{"formula": "MgB4", "sg": "Pnma", "xc": "DFT-r2SCAN", "least direct gap in r2SCAN, from whose bands the model starts [eV]": 0.88}
{"formula": "rock-salt YN", "sg": "Fm-3m, No. 225", "xc": "DFT-r2SCAN", "least direct gap in r2SCAN, from whose bands the model starts [eV]": 0.98, "lab value": "smallest direct gap = 1.45 eV (powder, optical absorption edge)"}